When AuCu2Ag (I-4m2) is calculated with PBEsol (remark: without LO-TO splitting), the highest phonon wavenumber at q = 0 (without LO–TO splitting) is 198 cm^-1.
When monoclinic C5H4N2O2 (P2_1/m) is calculated with DD-RSH-CAM, the calculated electronic band gap is 6.60 eV.
When tetragonal InMnTi2 (P4/mmm) is calculated with LDA, the cell volume per atom is 15.1 Å^3/atom.
We ran PBEsol on rhombohedral SnAu6Rb2Ge (R3m) and found that its cell volume per atom is 25.6 Å^3/atom.
When tetragonal Mn8Ge (I4/mmm) is calculated with r²SCAN, the electronic density of states near the Fermi level (within about 0.2 eV) is 1.077 states/eV per atom.
When monoclinic Zn13Rh (C2/m) is calculated with HSE06, the calculated electronic band gap is 0.00 eV.
When tetragonal MoZr2Mg (P4/mmm) (uniaxially strained by +2.25% along [001]) is calculated with PBEsol, the cell volume per atom is 20.2 Å^3/atom.
We ran LDA on cubic Al2Co (Fm-3m) and found that its elastic modulus C44 is 51.56 GPa, its VRH Poisson's ratio is 0.317, its polycrystalline longitudinal sound velocity is 6.891 km s⁻¹, its isotropic aggregate V_S is 3.566 km s⁻¹ and its elastic Debye temperature θ_D is 489.4 K.
When tetragonal SnSeS (P-4m2) is calculated with rev-vdW-DF2, the isotropic shear modulus μ (Hill approximation) is 12.68 GPa, the Hill Young's modulus E_H is 33.03 GPa, the elastic modulus C11 is 83.78 GPa, the elastic modulus C12 is 9.09 GPa, the elastic modulus C13 is 18.78 GPa and the elastic modulus C33 is 25.07 GPa.
When trigonal La2GeBr2 (P-3m1) (constrained to the La2SiBr2 lattice) is calculated with rev-vdW-DF2, the bulk modulus is 26 GPa.
We ran r2SCAN+D3(BJ) on triclinic C12H14N4O6Zn (P-1) (pressurized to 2 GPa) and found that its maximum distance from Zn to its first-shell neighbors is 2.103 Å and its change in cell volume is -9.587 %.
When orthorhombic Na6Cs3SbAs2O12 (I222) is calculated with PBEsol, the cell volume per atom is 17.2 Å^3/atom.
When rhombohedral InMoMg2O6 (R3) ((0001) plane strained biaxially by +1%) is calculated with PBEsol+U, the highest spin moment of any atom is 1.058 μ_B.
When monoclinic MgSiN2 (Cm) (constrained to the MgGeN2 lattice) is calculated with SevenNet-l3i5+D3(BJ) (machine-learned potential), the bulk modulus is 114 GPa. In experiments on unstrained MgSiN2 (Pna21), the bulk modulus is 184 GPa (powder).
We ran PBEsol on orthorhombic Pd2FeSe2 (Ibam) (uniaxially strained by -0.8% along [010]) and found that its net magnetization is 0.00 μB per atom.
When orthorhombic FeCo (Cmme) (applied [010]–[100] shear of +3.38%) is calculated with r²SCAN, the net magnetization is 2.27 μB per atom. Measurements on unstrained FeCo (CuZn type, Pm-3m) find a saturation moment per atom of 2.35 μB (0 K, ordered state).
When ZrGeO4 (P4/nbm) (+2% biaxial strain in the (001) plane, other dimensions held) is calculated with PBEsol, the total energy per atom referenced to zero strain is 12.94 meV per atom and the mean in-plane stress (negative in compression) is 9.663 GPa.
When rhombohedral SrI2 (R-3m) is calculated with r2SCAN+D3(BJ), the bulk modulus is 11 GPa.
We ran PET-OMat-S (machine-learned potential) on rhombohedral In2Si5 (R-3m) and found that its cell volume per atom is 19.9 Å^3/atom.
When orthorhombic AlGa4AsP4 (Imm2) is calculated with PET-OMat-S (machine-learned potential), the isotropic shear modulus μ (Hill approximation) is 46.74 GPa, the Hill Young's modulus E_H is 115.7 GPa, the VRH Poisson's ratio is 0.238, the H_V (empirical estimate) is 7.058 GPa, the polycrystalline longitudinal sound velocity is 5.893 km s⁻¹ and the isotropic aggregate V_S is 3.456 km s⁻¹.
When trigonal Lu2YLa3O9 (P3m1) (+1.5% [0001] uniaxial strain, lateral dimensions fixed) is calculated with MACE-MPA-0 (machine-learned potential), the total energy per atom referenced to zero strain is 1.570 meV per atom and the uniaxial stress σ (positive in tension) is 2.244 GPa.
We ran OFR2 on trigonal Mo3V2Nb4 (P-3m1) ((0001) plane strained biaxially by +1%) and found that its electronic density of states near the Fermi level (within about 0.2 eV) is 1.050 states/eV per atom.
When trigonal HfZr2SrBa2O9 (P-3m1) is calculated with mTASK, the electron effective mass is 0.53 m_e.
When cubic CaSr3Se4 (Pm-3m) is calculated with LDA, the cell volume per atom is 28.0 Å^3/atom.